DFT results

compound; symmetry; case; theory; result; measured
3R-AgAlO₂; -; uniaxially strained by -2.4% along [11̄00], zero transverse strain; PBEsol; calculated smallest direct gap 2.715 eV; -
K3AuSn4; Pmmn; at 3 GPa; M06-SX; calculated smallest direct gap 0.831 eV; -
Pb₂ZrSnO₆; Pmm2; biaxially strained by +1% in the (001) plane; DD-RSH-CAM; calculated smallest direct gap 4.572 eV; -
RbLiHgSe₂; I4̄m2; -; HSE06; calculated smallest direct gap 1.582 eV; -
C₄H₂₀Cl₆Ir₂O₆; P1̄; biaxially strained by -1.6% in the (001) plane; r2SCANh; calculated smallest direct gap 3.432 eV; -
Ta2MoO8; Cmm2; -; WC; calculated smallest direct gap 1.610 eV; -
MgCd₂ZnS₄; P4̄2m; -; HSE06; "calculated smallest direct gap 2.846 eV; hole mass (harmonic mean over directions) 0.478 m_e"; -
CsCuC₂; P4/mmm; fixed RbCuC₂ cell; LDA; calculated smallest direct gap 1.517 eV; -
CdMgSeTe; Pmn2₁; fixed HgMgSeTe cell; WC; calculated smallest direct gap 0.960 eV; -
SrZrTeO₆; P312; pressure: 3 GPa; DD-r2SCANH; "calculated smallest direct gap 6.086 eV; median energy of the optical transitions 12.71 eV"; -
Pb₆Cd₄Se₄TeS₅; Pm; -; LDA; calculated smallest direct gap 0.458 eV; -
ReSTe; F4̄3m; uniaxial strain ∥ [110]: +3%; SCAN0; calculated smallest direct gap 1.612 eV; -
Pb₄Cd₂O₄BrCl₃; P1; biaxially strained by +1.5% in the (010) plane; rVV10; calculated smallest direct gap 2.272 eV; -
MnGeO₂; Cmc2₁; -; MS0; calculated smallest direct gap 1.518 eV; -
SO₃; P2₁/c; applied [001]–[010] shear of +2.25%; HSE06+D3(BJ); "calculated smallest direct gap 7.596 eV; median energy of the optical transitions 13.17 eV"; -
Sn₃GeS₄; P2/c; fixed Sn₃GeSe₄ cell; HSE06; calculated smallest direct gap 0.490 eV; Ge0.25Sn0.75S (Pnma): smallest direct gap 1.31 eV (nanostructure, diffuse reflectance)